DFT results

According to r2SCAN, the (11̄2) face of triclinic Bi₈In₃IrTa₃SbO₂₈ (P1, #1) (remark: may be polar) has a surface energy of 0.94 J/m2.
At the r2SCAN level, the (0001) face of rhombohedral CaYZnSbTe₂ (R3̄m, #166) shows an ionization energy of 5.81 eV.
According to HSE06, monoclinic beryllium silicate (Cc, #9) has a theoretical least direct gap of 6.81 eV, a density of 2.94 g/cm³ and an energy above competing phases of 67 meV/atom. Experimentally, Be2SiO4 (R-3) has a band gap of 8.5 eV (single crystal, 300 K, estimate from VUV reflection and luminescence excitation spectra). Experimentally, Be2SiO4 (phenakite, R-3) has a density of 2.99 g/cm³ (mineral specific gravity).
At the r²SCAN+rVV10 level, orthorhombic MgZnBe₃Se₃S₂ (Cmc2₁, #36) shows a net magnetic moment of 0.00 μB/atom.
At the the study of adsorption in HSE06 (starting from r²SCAN+rVV10's structures) level, the (100) surface of ZnIn2SiP4 (I-4) shows an adsorption energy of H by HSE06 of -0.49 eV.
At the r2SCAN level, K7Na8MoC16 (Pm) (remark: the magnetic order is undecided) shows a net magnetic moment of 0.03 μB/atom.
At the r2SCAN level, monoclinic iridium platinum gallium germanide (Ir₃PtGaGe₃) (Pm, #6) shows a formation energy of -0.40 eV/atom.
At the r2SCAN level, cubic Sc₂₆Zn₂₇ intermetallic (Pm3̄m, #221) (without spin polarization) shows a formation energy of -0.37 eV/atom.
According to r²SCAN+rVV10, orthorhombic ruthenium monosilicide (Pnma, #62) has a volume of 13.3 Å³/atom.
According to r2SCAN, rhombohedral magnesium aluminum oxide (MgAl₁₀O₁₆) (R3m, #160) has a shear modulus of 113 GPa and a Young's modulus of 288 GPa.
At the HSE06 level, rhombohedral C₅₃O (R3m, #160) shows a formation energy of 0.18 eV/atom.
According to r2SCAN, TaCoNi2 (Cmcm) has a density of 12.42 g/cm³, an energy above competing phases of 4 meV/atom, a cohesive energy of 5.76 eV/atom and a states at Fermi level of 0.42 per eV per atom.
At the HSE06 level, orthorhombic K₃(N₃)S (Pnma, #62) shows a theoretical band gap of 2.63 eV.
According to r2SCAN, monoclinic HfTi₂TaNbC₄N (Cm, #8) has a density of 9.27 g/cm³, a cohesive energy of 7.60 eV/atom and a states at Fermi level of 0.279 per eV per atom.
At the r2SCAN level, rhombohedral hafnium gallium carbide (Hf₃GaC₂) (R3̄m, #166) shows an elongation of the equilibrium shape of 1.12, a flatness of the equilibrium shape of 1, a share of the equilibrium shape on its main form of face of 46 %, a mean surface energy of the equilibrium shape of 2.15 J/m², a formation energy of a 5 nm particle of -0.673 eV per atom and a sphericity of the equilibrium shape of 0.90.
According to r²SCAN+rVV10, orthorhombic Mg₈SbTe₆I (Pmn2₁, #31) has a density of 3.70 g/cm³, an energy above competing phases of 38 meV/atom and a cohesive energy of 3.04 eV/atom.
At the r2SCAN level, the (011̄2) face of trigonal SrZr₂ON₂ (P3̄m1, #164) shows a work function of 1.96 eV.
At the r²SCAN+rVV10 level, MgCd2Te3 (Cc) shows a density of 5.12 g/cm³, an energy above competing phases of 2 meV/atom and a cohesive energy of 2.68 eV/atom.
According to r2SCAN, Ba2ScPaO6 (Fm-3m) has a formation energy of -3.66 eV/atom.
At the r2SCAN level, the (101) face of monoclinic scandium zirconium copper arsenide (ScZrCu₂As₃) (P2₁/m, #11) shows a work function of 4.40 eV.
At the HSE06 level, 2H-gallium(II) sulfide shows a theoretical band gap of 2.30 eV. Measurements on it find a band gap of 2.5 eV.
At the HSE06 level, a neutral vacancy on the O sublattice (VO) in calcite-type aluminum orthoborate shows a change of the net moment by a vacancy of 0.00 μB.
At the r²SCAN+rVV10 level, the (101̄4) face of trigonal cerium thorium oxide (CeThO₄) (P3̄m1, #164) shows a surface energy of 1.62 J/m2.
At the HSE06 level, tetragonal Bi₂Si₄O₁₁ (P4₂/m, #84) shows a theoretical band gap of 5.71 eV.
According to r²SCAN+rVV10, the (023) face of orthorhombic vanadium molybdenum nitride (VMo₂N₅) (Cmcm, #63) has a work function of 5.15 eV.
At the r²SCAN+U level, rhombohedral nickel manganese aluminum oxide (NiMnAl₂O₆) (R3, #146) shows a formation energy of -2.50 eV/atom.
According to r²SCAN+U, monoclinic titanium oxide (Ti₅O₆) (Cm, #8) has a bulk modulus of 152 GPa.
At the r²SCAN+rVV10 level, the (011) surface of KSrRh3PtBi4 (P-1) shows a surface energy of 0.82 J/m2.
According to r2SCAN, HfTiSb (I4/mmm) has a formation energy of -0.58 eV/atom.
According to HSE06, tetragonal Ag₈PbMg₂₅In₆Te₄₀ (P4̄, #81) has a theoretical band gap of 0.43 eV.
According to r2SCAN, hexagonal MgPt intermetallic (P6₃/mmc, #194) has a density of 10.74 g/cm³, a cohesive energy of 4.45 eV/atom and a states at Fermi level of 0.345 per eV per atom.
At the r2SCAN level, hexagonal tantalum tungsten carbide (TaW₂C₃) (P6₃/mmc, #194) shows a shear modulus of 216 GPa and a Young's modulus of 544 GPa.